Calculated properties

Crystal  Space group  System  Theory  Remark  Result  observed
Ta2V3Ru  P63/mmc  -  r²SCAN+rVV10  -  energy of formation -0.29 eV per atom  -
Ra₂Y₂O₅  Pbam, no. 55  -  r²SCAN, without spin-orbit coupling, over all directions  -  mean electron mass 0.47 electron masses  -
Zn₂SnGeP₄  I4̄, no. 82  point defect Geᵢ  the study of a defect in DD-RSH-CAM (with r²SCAN's lattice and size correction)  -  defect's donor level by DD-RSH-CAM, below the conduction-band bottom 1.22 eV; defect's deepest level by DD-RSH-CAM, from the nearer band edge 0.82 eV  -
Ru₃IrO₈  Immm, no. 71  -  r2SCAN  -  largest atomic moment 0.66 μB; magnetisation 0.05 T; size of the spin polarisation at Fermi level 6 %; lead of parallel spins over the best other order -11 meV per magnetic atom  -
BeGeAsP  Cc, no. 9  -  the study of doping limits (r²SCAN, against HSE06's band edges)  -  n-type doping limit below the conduction-band bottom 0.10 eV; p-type doping limit above the valence-band top -0.30 eV; lower doping limit -0.30 eV  -
Cs₁₂ScIr₃F₂₈  Immm, no. 71  -  r2SCAN  the magnetic order is undecided  net moment 0.00 μB per atom  -
MoOsBe₄  F4̄3m, no. 216  (111) surface  RPBE  -  adsorption energy of H by RPBE -0.58 eV; adsorption energy of S by RPBE -1.86 eV; adsorption energy of H less that of S by RPBE 1.28 eV  -
La₂Cu₂Ga  Cmmm, no. 65  -  r2SCAN  -  computed band gap 0.00 eV  -
CdAlAsS  R3m  (11-20) surface  r2SCAN  -  ionization potential 5.80 eV  -
LuNi₂Ge₂  I4/mmm, no. 139  (105) surface, NM calculation  r2SCAN  -  surface energy 1.33 J/m²  -
AlVO4  P-1  ion: Cu, by: interstitial, directions: 1  r²SCAN+U (on a learned potential's structures, which DFT didn't relax again where its forces were small, with any size correction from that potential's own relaxations)  -  migration barrier for interstitial Cu along the easiest path 1.375 eV  -
berndtite (SnS₂)  P3̄m1, no. 164  -  HSE06  -  computed band gap 2.11 eV  band gap 2.2 eV (298 K, direct)
Ba₇SnTa₃₂O₈₈  P312, no. 149  -  HSE06  -  computed band gap 3.43 eV  -
SrPd2Ag3  P6/mmm  (11-21) surface  r2SCAN  -  surface energy 1.01 J/m²  -
hexagonal NiSe  P63/mmc  no spin  r²SCAN+rVV10  -  density 7.61 g/cm³; cohesive energy 4.09 eV/atom; states at Fermi level 0.649 per eV per atom  NiSe (hexagonal, P63/mmc): density 7.2 g/cm³ (298 K); NiSe (phase not stated): cohesive energy 3.77 eV per atom (heats of formation)
Pd₃Bi₂S₂  I2₁3, no. 199  -  r2SCAN  -  shear modulus 16 GPa; Young's modulus 44 GPa  -
Hf₂AlN MAX phase  -  neutral point defect Vac_Al, Al-rich chemical potentials  r2SCAN  -  defect formation energy 3.41 eV  -
RaIn₂P₂  P6₃/mmc, no. 194  -  HSE06  -  computed least direct gap 0.46 eV; density 5.95 g/cm³; energy above competing phases 24 meV/atom  -
delafossite CuGaO2  R-3m  -  r²SCAN+rVV10  -  bulk modulus 179 GPa  bulk modulus 202 GPa (delafossite, powder)
Zn₁₅TcO₁₆  Cm, no. 8  -  HSE06  -  computed band gap 0.91 eV  -
CuMnGaS3  C2221  -  r²SCAN+rVV10  -  electrons' distance to the next band at their edge 0.24 eV; holes' least distance to the next band, among the states near their edge 0.02 eV; hole mass in the lightest direction 1.73 mₑ; hole mass in the heaviest direction 2.42 mₑ; distance from the holes' edge to the other spin's 0.00 eV; holes' distance to the next band at their edge 0.10 eV  -
BeGeSb₂  I4̄2d, no. 122  point defect Cuᵢ  a hydrogen-like model (on r²SCAN+rVV10's band mass)  a hydrogen-like estimate  defect's donor level, below the conduction-band bottom 0.02 eV; defect's deepest level, from the nearer band edge 0.02 eV  -
MgPtF₆  R3̄, no. 148  -  r2SCAN  -  energy of formation -2.42 eV per atom  -
half-Heusler TbNiBi  -  -  r2SCAN  -  shear modulus 55 GPa; Young's modulus 137 GPa  -